When Na<sub>2</sub>WO<sub>4</sub> in Fd-3m is calculated with RPBE, the ion-clamped dielectric constant is 2.69.
We ran BLYP on B1 LaS and found that its lattice parameter a is 5.991 Å. Experimentally, it has a = 5.842 Å (NaCl type).
We ran vdW-DF2 on rhombohedral LaAlO<sub>3</sub> and found that its shear modulus (isotropic average) is 100 GPa, its E<sub>iso</sub> is 251 GPa, its isotropic Poisson's ratio is 0.253, its C11 is 311 GPa, its C12 is 111 GPa and its C13 is 79.5 GPa. Experiment gives it a C11 of 337 GPa (Brillouin scattering and ultrasound), a C12 of 151 GPa (Brillouin scattering and ultrasound) and a C13 of 93 GPa (Brillouin scattering and ultrasound).
When Na<sub>2</sub>MoO<sub>4</sub> in Fd-3m is calculated with RPBE, the total (electronic + ionic) dielectric constant is 8. As measured, it has a static permittivity of 4.1 (ceramic, microwave, 13.394 GHz).
We ran r2SCAN on Cs<sub>2</sub>ZnGe<sub>3</sub>Se<sub>8</sub> in P2<sub>1</sub>2<sub>1</sub>2<sub>1</sub> and found that its computed smallest valence-to-conduction band separation at the same k-point is 1.77 eV. Experimentally, Cs2ZnGe3Se8 (P212121) has a band gap of 2.31 eV (orthorhombic).
We ran rVV10 on BaSnS2 in P21/c and found that its lattice parameter a is 6.171 Å, its b lattice parameter is 12.342 Å, its length of lattice vector c is 6.312 Å and its β is 95.75 deg. Experiment gives it a = 6.092, b = 12.162, c = 6.246 Å (monoclinic, P21/c setting, powder XRD, on the paper's own axes).
We ran OFR2 on rhombohedral Bi2Te3 in R-3m and found that its bulk modulus B<sub>0</sub> is 22 GPa. When it is measured, the bulk modulus is 37.4 GPa (at room temperature).
We ran vdW-DF2 on α-Nb<sub>2</sub>C in Pnma and found that its E<sub>f</sub> is -0.4 eV atom⁻¹. Measurements on Nb2C (phase not stated) find a formation enthalpy of -45.4 kcal/mol, or -0.656 eV/atom (298 K).